According to r2SCAN, RbBrO3 (space group R3m, #160) has an ω_max(Γ) without LO-TO splitting of 801 cm-1, a position of the strongest Raman peak between 120 and 400 cm⁻¹ of 157 cm-1, a Raman efficiency of the most intense line between 120 and 400 cm⁻¹ of 79.6 10⁻⁹ per cm and steradian, a Raman efficiency summed over all non-longitudinal modes between 120 and 400 cm⁻¹ of 129.9 10⁻⁹ per cm and steradian and an integrated intensity of the strongest Raman peak between 120 and 400 cm⁻¹ relative to the whole spectrum of 11 %.
As measured, SiP2 (Pa-3) has a highest zone-centre phonon of 485 cm⁻¹ (Raman scattering). According to r2SCAN, pyrite-type SiP2 (space group Pa-3) has an ω_max(Γ) without LO-TO splitting of 489 cm-1, a frequency of the lowest-lying optical mode of 184 cm-1 and a root-mean-square vibrational frequency of 327 cm-1.
According to r2SCAN, Ba(N3)I (space group I4/mmm) has an ω_max(Γ) without LO-TO splitting of 2216 cm-1.
According to r2SCAN, Ba2HfGeO6 (space group Fm-3m, #225) has an ω_max(Γ) without LO-TO splitting of 760 cm-1, a position of the strongest Raman peak between 700 and 1400 cm⁻¹ of 760 cm-1, a Raman efficiency of the most intense line between 700 and 1400 cm⁻¹ of 9.4 10⁻⁹ per cm and steradian, a Raman efficiency summed over all non-longitudinal modes between 700 and 1400 cm⁻¹ of 9.4 10⁻⁹ per cm and steradian and an integrated intensity of the strongest Raman peak between 700 and 1400 cm⁻¹ relative to the whole spectrum of 10 %.
At the r2SCAN level, Na2O (space group Fm-3m, #225) shows an ω_max(Γ) without LO-TO splitting of 291 cm-1, a strongest IR peak wavenumber of 291 cm-1, an IR intensity ratio I_max/ΣI of 100 %, an integrated molar absorption coefficient of the strongest IR line of 797 km/mol per formula unit and a total integrated infrared absorption intensity per unit volume of 18.95 km/mol per Å³.
At the r2SCAN+rVV10 level, NaAgRe2O8 (space group I-4, #82) shows an ω_max(Γ) without LO-TO splitting of 973 cm-1, a position of the strongest Raman peak between 700 and 1400 cm⁻¹ of 966 cm-1, a Raman efficiency of the most intense line between 700 and 1400 cm⁻¹ of 1285.4 10⁻⁹ per cm and steradian, a Raman efficiency summed over all non-longitudinal modes between 700 and 1400 cm⁻¹ of 1594.9 10⁻⁹ per cm and steradian and an integrated intensity of the strongest Raman peak between 700 and 1400 cm⁻¹ relative to the whole spectrum of 42 %.
According to r2SCAN+rVV10, BiOF (space group Pnma) has an ω_max(Γ) without LO-TO splitting of 516 cm-1, a position of the strongest Raman peak of 220 cm-1, a Raman scattering efficiency of the strongest peak above 50 cm⁻¹ of 601.7 10⁻⁹ per cm and steradian, a total Raman scattering efficiency above 50 cm⁻¹ (excluding LO modes) of 1448.9 10⁻⁹ per cm and steradian and an integrated intensity of the dominant Raman line normalised to the sum over all lines above 50 cm⁻¹ (LO lines excluded) of 42 %.
Experimentally, LaVO4 (monazite, P21/c) has a highest zone-centre phonon of 881 cm⁻¹ (infrared). At the r2SCAN level, tetragonal LaVO4 shows an ω_max(Γ) without LO-TO splitting of 883 cm-1, a position of the strongest Raman peak between 120 and 400 cm⁻¹ of 375 cm-1, a Raman efficiency of the most intense line between 120 and 400 cm⁻¹ of 286.2 10⁻⁹ per cm and steradian, a Raman efficiency summed over all non-longitudinal modes between 120 and 400 cm⁻¹ of 548.1 10⁻⁹ per cm and steradian and an integrated intensity of the strongest Raman peak between 120 and 400 cm⁻¹ relative to the whole spectrum of 26 %.